Computed values

Compound; Space group; measured; Method; Remark; Result
FeY₂C₂; Pnma, no. 62; -; time-dependent r²SCAN; -; energy loss at the strongest EEL peak by time-dependent density functional theory 17.4 eV
GaNiV₂; F-43m, no. 216; -; r²SCAN; -; "mass per unit volume 7.27 g/cm³; E_hull (compound itself excluded from the hull) 155 meV/atom; cohesive energy (E_coh) 4.35 eV/atom; electronic DOS g(E_F) 0.83 per eV per atom"
Al₃ZnMg₂; R-3m, no. 166; -; r²SCAN; -; atomic volume 17.9 Å³/atom
Pd₄CaGe₂; P4₂/mnm, no. 136; -; r²SCAN; -; "shear modulus 39 GPa; E 107 GPa"
Ru₅Nb; Cmmm, no. 65; -; r²SCAN; -; E_f -0.05 eV/atom
HgGaON; Pca21; -; HSE; -; atomic volume 13.9 Å³/atom
NiZr₂Si; Amm2, no. 38; -; r²SCAN; -; E_f -0.72 eV/atom
Sn₂Ni₂VY; R3m, no. 160; -; r²SCAN; -; "mass per unit volume 7.25 g/cm³; E_hull (compound itself excluded from the hull) 43 meV/atom; cohesive energy (E_coh) 4.53 eV/atom"
hexagonal perovskite Nb₄Ba₅O₁₅; -; volume = 14.28 Å³/atom (298 K, diffraction); HSE; -; atomic volume 14.3 Å³/atom
ZnCd₂Te₃; Imm2, no. 44; -; a photodiode's simulation (drift-diffusion, with HSE06's gap and carriers and r²SCAN+rVV10's spectrum); for evenly absorbed light, since the calculation absorbs none; photodiode saturation current density 902.9 A/cm²
ordered Mg₀.₅Hg₀.₅O; R-3m, no. 166; -; r²SCAN; -; "mass per unit volume 8.00 g/cm³; E_hull (compound itself excluded from the hull) -2 meV/atom; cohesive energy (E_coh) 3.65 eV/atom"
indium antimonide-IV; Cmcm, no. 63; InSb (zincblende, F-43m): formation enthalpy = -29.3 kJ/mol, or -0.152 eV/atom (298 K); r²SCAN+rVV10; -; E_f -0.07 eV/atom
ZnPt₄Sr₂Si₃; P-4m2, no. 115; -; r²SCAN; -; magnetic moment 0.00 μ_B/atom
LaNiO₄; P-1, no. 2; -; r²SCAN+U; -; "r2SCAN+U BTE phonon MFP at 50% thermal conductivity accumulation at 300 K 19.6 nm; Γ_4ph/Γ_total of heat-carrying phonons at 300 K (r2SCAN+U, BTE) 7.3 %"
CaZn(CO3)2; R-3; -; rev-vdW-DF2; -; E_f -1.96 eV/atom
Fe2Co5Si; Pbam; -; r²SCAN; -; atomic volume 11.0 Å³/atom